DFT results

Formula  Space group  System  Theory  Result  experiment
Bi2MnTe4  R-3m  -  r²SCAN  a-axis length 4.338 Å; c-axis lattice parameter 42.774 Å  a = 4.309, c = 40.679 Å (10 K, neutron powder diffraction)
cubic niobium(III) nitride  -  -  SCAN  effective isotropic shear modulus μ 134 GPa; isotropic Young's modulus 355 GPa; polycrystalline Poisson's ratio ν 0.319; C11 716 GPa; C12 133 GPa; C13 133 GPa  shear modulus = 165 GPa (Voigt average of elastic constants measured by neutron scattering), Young's modulus = 400 GPa (sound velocity), Poisson's ratio = 0.26 (sound velocity), C11 = 608 GPa (295 K, neutron scattering), C12 = 134 GPa (295 K, neutron scattering)
delafossite palladium cobalt oxide  -  -  B3LYP  C33 586 GPa; C44 68.3 GPa; C66 106 GPa  -
beta-dimagnesium silicide  -  geometry optimized with r2SCAN  RPA  bulk modulus B_0 57 GPa  bulk modulus = 57 GPa
cubic yttrium sesquioxide  Ia-3, no. 206  -  LDA  calculated lowest direct bandgap 4.19 eV  band gap = 5.6 eV (cubic)
zircon-type yttrium orthoarsenate  -  geometry optimized with r2SCAN  evGW0  calculated lowest direct bandgap 7.56 eV  -
LaNiO2  P4/mmm  -  BEEF-vdW  enthalpy of formation -2.20 eV per atom  -
monoclinic zinc hexathiohypodiphosphate  C2/m, no. 12  -  BEEF-vdW  enthalpy of formation -0.42 eV per atom  -
alpha-moly disilicide  I4/mmm, no. 139  -  HSE06  effective isotropic shear modulus μ 205 GPa; isotropic Young's modulus 474 GPa; polycrystalline Poisson's ratio ν 0.157; C11 444 GPa; C12 123 GPa; C13 96.6 GPa  shear modulus = 191 GPa, Young's modulus = 421.69 GPa (293 K), Poisson's ratio = 0.167 (tetragonal, about 96% dense, 6.041 g/cc), C11 = 410 GPa (C11b, single crystal, 0 K values), C12 = 115 GPa (C11b, single crystal, 0 K values), C13 = 83.8 GPa
bertrandite Be4Si2O7(OH)2  -  -  HSE06+D3  calculated bandgap 8.02 eV  -
chalcopyrite silver indium disulfide  -  -  BEEF-vdW  a-axis length 6.009 Å; c-axis lattice parameter 11.501 Å  a = 5.828, c = 11.19 Å (chalcopyrite, L.T., 298 K)
sodium β-alumina (NaAl11O17)  -  -  HSE06  bulk modulus B_0 166 GPa  bulk modulus = 150 GPa (beta alumina, ceramic, nominal composition)
monoclinic Tl2BiP2S7  C2/c, no. 15  lattice parameters and atomic positions from r2SCAN+rVV10  G0W0@HSE06  calculated lowest direct bandgap 3.40 eV  -
BiCdO2Cl  P21/m  on the r2SCAN+rVV10 structure  HSE06 with spin-orbit coupling  calculated bandgap 4.06 eV  -
rhombohedral LiSn2As2  R-3m, no. 166  -  r²SCAN  longitudinal velocity of sound 3.19 km s⁻¹; Debye temperature 161 K  -
A15 Cr3Ga  -  -  RPBE  a-axis length 4.626 Å  a = 4.645 Å (Cr3Si type)